DFT results

1. Al₃PAs₂ [P3m1, #156], (101̄0) plane strained biaxially by +2%: WC directionally averaged hole effective mass (harmonic mean) 0.264 m0
2. PbFCl-type SrFI, lattice parameters set to BaFI values: PBEsol (remark: doubtful) directionally averaged hole effective mass (harmonic mean) 2.312 m0
3. ZnCdSSe [P3m1, #156]: PBE directionally averaged hole effective mass (harmonic mean) 0.264 m0
4. calcium carbodiimide [R3̄m, #166], lattice parameters set to CdCN₂ values: PBEsol directionally averaged hole effective mass (harmonic mean) 0.744 m0
5. Bi2O2Se [I4/mmm], +1.5% biaxial strain in the (001) plane: PBE directionally averaged hole effective mass (harmonic mean) 0.493 m0; vs experiment: unstrained Bi2O2Se (I4/mmm): hole mass 0.3 m_e (single crystal, transverse, ARPES)
6. AlGaN₂ [R3m, #160], P = 3 GPa: PBEsol+SOC directionally averaged hole effective mass (harmonic mean) 0.514 m0
7. zinc-blende CdTe [F-43m], -1.5% uniaxial strain along [001]: PBEsol directionally averaged hole effective mass (harmonic mean) 0.129 m0, G_H 14.01 GPa, Hill Young's modulus E_H 37.86 GPa, strain energy per atom 0.583 meV atom⁻¹, uniaxial tensile stress (negative in compression) -0.348 GPa; vs experiment: unstrained CdTe (F-43m): hole mass 0.63 m_e, shear modulus 14.2 GPa, Young's modulus 35.9 GPa (ceramic, 298 K, hot pressed)
8. LiKTe [P4/nmm, #129], P = 1 GPa: vdW-DF-C09 (remark: doubtful) directionally averaged hole effective mass (harmonic mean) 0.613 m0
9. wurtzite aluminium nitride, (101̄0)-plane biaxial strain: +1%, cell clamped out of plane: PBE+D4 directionally averaged hole effective mass (harmonic mean) 0.659 m0, strain energy per atom 2.944 meV atom⁻¹, mean biaxial stress (tension positive) 4.623 GPa
10. RhNaTl₂F₆ [Fm3̄m, #225]: LDA (VWN) (remark: doubtful) directionally averaged hole effective mass (harmonic mean) 7.649 m0
11. zincblende zinc telluride: PBE directionally averaged hole effective mass (harmonic mean) 0.182 m0; vs experiment: hole mass 0.65 m_e (zincblende)
12. half-Heusler PtHfGe [F4̄3m, #216]: PBEsol directionally averaged hole effective mass (harmonic mean) 0.317 m0, G_H 65.72 GPa, Hill Young's modulus E_H 174.0 GPa, elastic stiffness coefficient c11 227.2 GPa, elastic stiffness coefficient c12 132.9 GPa
13. zincblende beryllium selenide [F4̄3m, #216]: PBE directionally averaged hole effective mass (harmonic mean) 0.361 m0
14. Zn₂CaP₂ [P3̄m1, #164], -2% uniaxial deformation along [0001]: PBEsol directionally averaged hole effective mass (harmonic mean) 0.235 m0, strain energy per atom 2.868 meV atom⁻¹, uniaxial tensile stress (negative in compression) -2.361 GPa
15. calcium difluoride [Fm3̄m, #225], (111) plane strained biaxially by +1%: LDA directionally averaged hole effective mass (harmonic mean) 1.920 m0
16. w-boron nitride, strained +1.5% in shear between [112̄0] and [0001]: AM05 directionally averaged hole effective mass (harmonic mean) 0.688 m0, strain energy per atom 1.378 meV atom⁻¹, shear stress 4.976 GPa
17. VLuSe₄ [I4₁/amd, #141]: r2SCAN directionally averaged hole effective mass (harmonic mean) 0.899 m0
18. stishovite (SiO2) [P42/mnm], at 8 GPa: PBE directionally averaged hole effective mass (harmonic mean) 1.250 m0
19. orthorhombic barium dibromide: LDA (remark: doubtful) directionally averaged hole effective mass (harmonic mean) 0.947 m0
20. rocksalt calcium sulphide: LAK directionally averaged hole effective mass (harmonic mean) 0.559 m0
21. antifluorite Rb2S [Fm-3m]: PBE (remark: doubtful) directionally averaged hole effective mass (harmonic mean) 2.805 m0
22. Zn₃CdO₄ [Cm, #8]: LDA directionally averaged hole effective mass (harmonic mean) 0.236 m0
23. zincblende gallium(III) phosphide, (001) plane strained biaxially by -2.4%: LDA directionally averaged hole effective mass (harmonic mean) 0.204 m0; vs experiment: unstrained GaP (sphalerite, F-43m): hole mass 0.67 m_e
24. Zr₂N₂S [P3̄m1, #164], (0001) plane strained biaxially by -1%: PBE directionally averaged hole effective mass (harmonic mean) 0.406 m0, strain energy per atom 3.082 meV atom⁻¹, mean biaxial stress (tension positive) -3.389 GPa
25. antifluorite dirubidium selenide [Fm3̄m, #225], P = 2 GPa: r2SCAN (remark: doubtful) directionally averaged hole effective mass (harmonic mean) 2.306 m0
26. rock-salt BaS [Fm-3m], +0.75% biaxial strain in the (111) plane: GLLB-SC directionally averaged hole effective mass (harmonic mean) 0.700 m0
27. Al₃NP₂ [Imm2, #44]: PBE directionally averaged hole effective mass (harmonic mean) 0.508 m0
28. zinc silicon nitride [P3m1, #156], (0001) plane strained biaxially by -1%: PBE+D3(BJ) directionally averaged hole effective mass (harmonic mean) 0.729 m0, strain energy per atom 2.622 meV atom⁻¹, mean biaxial stress (tension positive) -4.028 GPa
29. rocksalt rubidium iodide, P = 2 GPa: GLLB-SC directionally averaged hole effective mass (harmonic mean) 1.025 m0
30. cubic trilithium bismuthide [Fm3̄m, #225]: PBEsol directionally averaged hole effective mass (harmonic mean) 0.215 m0
31. Zn₂MgS₃ [I4̄m2, #119]: PBEsol directionally averaged hole effective mass (harmonic mean) 0.453 m0
32. B3 beryllium sulphide, P = 9 GPa: PBE+D4 directionally averaged hole effective mass (harmonic mean) 0.440 m0